Within r²SCAN+U, Co3Al3Cr2O12 in P2_1, #4 is found to have a volume of 10 Å3/atom.
Cs2CoBrF3 in P-3m1, #164 was studied in r2SCAN, where its total magnetic moment per atom equals 0.0 μ_B/atom.
LaMn2Al2B in P4/mmm (no spin) was studied in PBE, where its shear modulus G equals 77 GPa and its E equals 190 GPa.
Ba3Tb2O5Cl2 in I4/mmm, #139 was studied in r²SCAN+rVV10, where its formation energy per atom equals -3.4 eV atom⁻¹.
Within PBE, CaPt2AuGe in P4/nmm, #129 is found to have a formation energy per atom of -0.6 eV atom⁻¹.
Within r2SCAN, PbFeO(BO3) in Pnma is found to have a volume of 13 Å3/atom. As measured, it has a volume of 12.43 Å³/atom (diffraction).
Rb2CuInI6 in I4, #79 was studied in r²SCAN+rVV10, where its total magnetic moment per atom equals 0.0 μ_B/atom.
Mn4NbS8 in Cm, #8 was studied in r2SCAN, where its total magnetic moment per atom equals 0.0 μ_B/atom.
CrPd in Cmcm, #63 was studied in PBE, where its total magnetic moment per atom equals 0.0 μ_B/atom.
Ta3WB3 in Cmcm, #63 was studied in PBE, where its total magnetic moment per atom equals 0.0 μ_B/atom.
Within r2SCAN, Cu5Fe3S7 in R3, #146 is found to have a theoretical density of 4.55 g/cm3, a decomposition energy (negative if stable) of 34 meV/atom and a cohesive energy of 4.05 eV atom⁻¹.
Ga2SnBi2 in R-3m was studied in r2SCAN, where its formation energy per atom equals 0.0 eV atom⁻¹.
Within r²SCAN+rVV10, Ca2BeP2 in Pnma, #62 is found to have a formation energy per atom of -1.1 eV atom⁻¹.
Mn14Ni8Si7 in Fm-3m, #225 was studied in r²SCAN+rVV10, where its formation energy per atom equals -0.4 eV atom⁻¹.
FeMoO(PO4) in C2/c was studied in r2SCAN, where its total magnetic moment per atom equals 0.0 μ_B/atom.
Within PBE, Cs2Mn3Cl12 in P-4m2, #115 is found to have a volume of 32 Å3/atom.
Within r²SCANh, BeHF in Pna2_1, #33 is found to have a formation energy per atom of -1.8 eV atom⁻¹.
Within an optimally tuned hybrid with spin-orbit coupling, LuSBr in Pmmn, #59 is found to have a theoretical E_g of 4.7 eV.
Within AFQMC on cohesion (against r²SCAN), PbGe2O6 in P-31m, #162 is found to have an AFQMC correction to the cohesive energy of 0.08 eV atom⁻¹.
Within r2SCAN, KYO2 in R-3m, #166 is found to have a shear modulus G of 55 GPa and an E of 136 GPa.
Within r2SCAN, YCo5 in Cmmm, #65 is found to have a relative volume expansion due to spin polarization of 8.22 % and a magnetic deformation parameter (Σ_M) of 1.90 %.
RbLaHf2O6 in I-42m, #121 was studied in HSE06, where its theoretical minimum direct band gap equals 5.53 eV.
C3S2Cl4 in Cmcm, #63 was studied in r²SCAN+rVV10, where its theoretical density equals 2.02 g/cm3, its decomposition energy (negative if stable) equals 141 meV/atom and its cohesive energy equals 3.90 eV atom⁻¹.
TmAgP2Se6 in P-31c, #163 was studied in GW (G0W0@r²SCAN) (remark: 4f levels left out), where its theoretical E_g equals 2.8 eV.